DFT results

Q: What does r2SCAN+rVV10 give for the cesium molybdenum arsenide CsMo2As2 [I4/mmm]?
A: The formation energy is -0.4 eV/atom.

Task: estimate the r2SCAN+rVV10 result for the zirconium vanadium arsenide ZrVAs [I4/mmm].
Answer: formation energy -1.0 eV/atom

Q: What does HSE06+D3 give for Tl2PdSe2 [Pbam]?
A: The formation energy is -0.4 eV/atom.

Q: What does DFT-r2SCAN give for the rhenium aluminum silicide Re5Al4Si6 [I4]?
A: The formation energy is -0.5 eV/atom.

Task: estimate the optB86b-vdW result for 4Hc-tantalum diselenide [P63mc].
Answer: formation energy -0.8 eV/atom

Task: estimate the DFT-r2SCAN result for C15 LaMg2.
Answer: formation energy -0.2 eV/atom

Task: estimate the DFT-PBE result for Lu2Nb2CN3 [R-3m].
Answer: formation energy -1.3 eV/atom

Task: estimate the DFT-r2SCAN result for the scandium beryllium aluminum carbide ScBeAlC2 [P2/m].
Answer: formation energy -0.5 eV/atom

Q: What does DFT-r2SCAN give for Mg4Ga3B6 [R-3m]?
A: The formation energy is -0.1 eV/atom.

Q: What does r2SCAN+rVV10 give for BaSrP2O7 [P21]?
A: The formation energy is -3.0 eV/atom.

Task: estimate the DFT-r2SCAN result for the platinum thallium boride Pt6Tl4B [R-3m].
Answer: formation energy -0.2 eV/atom

Q: What does DFT-r2SCAN give for the cobalt rhodium oxide CoRh3O6 [P21]?
A: The formation energy is -1.0 eV/atom.

Q: What does r2SCAN+rVV10 give for CsK2BN2 [I4/mmm]?
A: The formation energy is -0.6 eV/atom.

Q: What does DFT-r2SCAN give for BaNbF6 [P-1]?
A: The formation energy is -3.7 eV/atom.

Q: What does r2SCAN+rVV10 give for intermetallic AuPb2 [P63mc]?
A: The formation energy is 0.0 eV/atom.
Experiment gives AuPb2 (I4/mcm) a formation enthalpy of -0.0217 eV/atom (298 K).

Q: What does DFT-r2SCAN give for NpAu2Cd2 [C2/m]?
A: The formation energy is -0.4 eV/atom.

Q: What does DFT-r2SCAN give for ordered Ga0.5Al1.5O3 [R3]?
A: The formation energy is -3.0 eV/atom.

Q: What does r2SCAN+rVV10 give for anticotunnite rubidium sulfide?
A: The formation energy is -1.2 eV/atom.
In the lab, Rb2S (Fm-3m) shows a formation enthalpy of -83.2 kcal/mol, or -1.2 eV/atom (298 K).

Q: What does DFT-r2SCAN give for EuF2 (europium(II) fluoride) [Fm-3m]?
A: The formation energy is -4.1 eV/atom.
In experiments on it, the formation enthalpy is -1188 kJ/mol (298 K, Knudsen effusion with gas dissociation energy).

Task: estimate the r2SCAN+rVV10 result for Ba(OH)2 (barium hydroxide) [Pnma].
Answer: formation energy -2.0 eV/atom
As measured, Ba(OH)2 (phase not stated) has a formation enthalpy of -945 kJ/mol (298 K).

Q: What does DFT-r2SCAN give for TiP2 (titanium diphosphide) [C2/m]?
A: The formation energy is -0.7 eV/atom.

Q: What does DFT-r2SCAN give for La2Be2SiO7 [P21]?
A: The formation energy is -3.3 eV/atom.

Task: estimate the DFT-PBEsol result for intermetallic Pt3Zn [P2/m].
Answer: formation energy -0.3 eV/atom

Q: What does DFT-r2SCAN give for NbSiSb [I4/mmm]?
A: The formation energy is -0.3 eV/atom.

Q: What does DFT-r2SCAN give for the rhenium aluminum silicide ReAlSi [I4mm]?
A: The formation energy is -0.5 eV/atom.

Task: estimate the DFT-r2SCAN result for the scandium copper germanide ScCuGe [P-62m].
Answer: formation energy -0.7 eV/atom

Task: estimate the DFT-r2SCAN result for C49 zirconium disilicide.
Answer: formation energy -0.7 eV/atom
Experimentally, it has a formation enthalpy of -162 kJ/mol.

Q: What does DFT-r2SCAN give for Na4SiO4 [Cmcm]?
A: The formation energy is -2.2 eV/atom.
In the lab, Na4SiO4 (P-1) shows a formation enthalpy of -490.3 kcal/mol (single crystal, 298 K).

Q: What does DFT-r2SCAN give for K2CdP2O7 [C2/c]?
A: The formation energy is -2.3 eV/atom.

Q: What does DFT-PBE give for the rubidium gold telluride RbAuTe [P63/mmc]?
A: The formation energy is -0.7 eV/atom.

Q: What does DFT-r2SCAN give for intermetallic Rh7Ir2Au [P4/mmm]?
A: The formation energy is 0.0 eV/atom.

Q: What does DFT-r2SCAN give for Ba4Al5 [P-3m1]?
A: The formation energy is -0.3 eV/atom.